formula, symmetry, system, theory, remark, result, experimental value
GaAl3B2AsP5, Cm, -, HSE03, doubtful: it includes the strain energy of another functional's geometry, alloy formation enthalpy from the Cm parent compounds GaAl₃B₂P₆ and GaAl₃B₂As₆ -6.704 meV/atom, -
HfTi2VO8, P2/m, "neutral Li interstitial, 24-atom cell", WC, -, calculated largest E_g near the Fermi energy 1.195 eV; calculated gap between the highest occupied and lowest unoccupied levels 0.000 eV, -
HfZrO4, P21/m, "(010) surface, 5.4 Å film", PBE0@PBE, -, electron affinity χ 1.87 eV, -
MoWS₃Se, Cm, "V_Mo[0] center, 36-atom cell", PBE+D3(BJ), -, net μ_spin per cell 0.005 μ_B; maximum spin magnetic moment on a single atom 0.001 μ_B, -
Cr₃Ti₃C₂N₄, P3m1, -, MACE-MPA-0 (machine-learned potential), -, bulk modulus 223 GPa, -
LaAlTe₃ (lanthanum aluminum telluride), I4̄m2, -, PET-MAD-S 1.6 (machine-learned potential), -, E_f -1.11 eV atom⁻¹, -
Zr-Nb compound ZrNb, P2₁/m, "(001) surface, 11.3 Å film", GGA-PBE, -, electron work function 3.44 eV, -
rock-salt TiN, Fm-3m, "(001) surface, 14.9 Å film", GGA-PBE, -, electron work function 2.88 eV, TiN (Fm-3m): work function 3.74 eV
MnFe₂Si (manganese iron silicide), Fm3̄m, "Cu_Mn center, 1 in 8", GGA-PBEsol, "doubtful: the average over energy may be far from the value at the Fermi level itself, and can even change the other way", average DOS within approximately ±0.4 eV of the Fermi level 0.849 states/eV per atom, -
Ga₂InP₂As (100) surface, Imm2, 4.0 Å film, PBE+D4, -, electron affinity χ 3.68 eV, -
FeTaN₂ (iron tantalum nitride), P6̄m2, "(112̄0) surface, 8.8 Å film", GGA-PBE, -, electron work function 3.99 eV, -
WNbS₃Se, P3m1, "Ta_W center, 1 in 4", GFN1-xTB (tight binding), -, average DOS within approximately ±0.4 eV of the Fermi level 0.665 states/eV per atom, -
Pt-Ni-Sn compound PtNiSn₂, Pnnm, "(010) surface, 10.6 Å film", GGA-PBE, -, surface energy γ 0.94 J/m^2, -
MoWS₂Se₂, Cm, -, HSE06@PBE, -, calculated direct band gap 1.838 eV, "MoWS2Se2 (alloy, P63/mmc): optical gap 1.74 eV (nanostructure, UV-Vis absorbance)"
elpasolite CLYC, Fm3̄m, "Tl_Cs center, 1 in 8", HSEsol, -, calculated largest E_g near the Fermi energy 6.271 eV; calculated gap between the highest occupied and lowest unoccupied levels 6.271 eV, undoped Cs2LiYCl6 (Fm-3m): band gap 7.5 eV (estimate from optical spectroscopy)
MoCo2B4, Immm, "(100) surface, 7.6 Å film", DFT-LDA, -, electron work function 5.57 eV, -
PbSnTe₂ (lead tin telluride), C2/m, "(010) surface, 11.5 Å film", r2SCAN+rVV10, -, electron affinity χ 4.32 eV, -
epsilon-tantalum nitride (101̄0) surface, P6̄2m, 7.5 Å film, revPBE, doubtful: it includes the strain energy of another functional's geometry, surface energy γ 2.52 J/m^2, -
GaAlN2, P3m1, "neutral Ga vacancy, 36-atom cell, from the pure elements", GGA-PBEsol, doubtful, defect formation energy 7.80 eV, -
Ti₄HgPbC₂ (titanium mercury lead carbide), P6̄m2, "Ge_Pb center, 1 in 4", r²SCAN, -, average DOS within approximately ±0.4 eV of the Fermi level 0.450 states/eV per atom, -
GaAl2As3, P3m1, "neutral As-on-Al antisite (site 2 of 2), 24-atom cell", r²SCAN, -, mean radial displacement of the defect's first coordination shell (positive outward) 0.138 Å; maximum host-atom displacement Δr_max 0.182 Å, -
NaAu2, P63/mmc, -, PBE+D3, -, average DOS within approximately ±0.4 eV of the Fermi level 0.240 states/eV per atom, -
HgCdSeTe, R3m, -, Stillinger-Weber (force field), -, cell volume per atom 30.9 Å3/atom, -
HfNbV4, R-3m, -, GGA-PBE, -, calculated band gap 0.00 eV, -
LaBa2TaO6, C2/m, "(010) surface, 12.1 Å film", GGA-PBEsol, -, mean distance to the closest neighbouring atom 2.151 Å; extent of the slab's atomic coordinates along the surface normal 11.29 Å; minimum interatomic distance 1.863 Å, -
La₂TaNbO₈ (lanthanum tantalum niobium oxide), P2, -, r²SCAN, -, lattice parameter a 5.311 Å; b-axis length 5.711 Å; lattice constant c 5.487 Å, -
ZrNiGe₂ (zirconium nickel germanide), Pmn2₁, "(100) surface, 3.9 Å film", RPBE, -, surface energy γ 1.06 J/m^2, -
Ti4GaAl3, Cmmm, "neutral Al vacancy (next to 2 Al, 2 Ga and 8 Ti), 32-atom cell, from the pure elements", PET-OMat-S (machine-learned potential), -, defect formation energy 2.40 eV, -
CsLi₃S₂ (cesium lithium sulfide), P3̄m1, "As_S center, 1 in 12", GGA-PBE, -, energy of substitution 3.11 eV, -
alumina (112̄0) surface, R3̄, 7.2 Å film, HSE06@PBE, -, calculated direct band gap 5.263 eV, "bulk Al2O3 (α, R-3c): band gap 8.8 eV (direct)"
sodium molybdate, I4₁/amd, "N_O center, 1 in 16", r²SCAN, -, lattice parameter a 6.416 Å; lattice constant c 9.101 Å; avg. dopant–NN distance 1.844 Å; volume change per atom 0.981 %, -
φ-In₂Ag (101) surface, -, 11.1 Å film, GGA-PBE, -, surface energy γ 0.45 J/m^2, -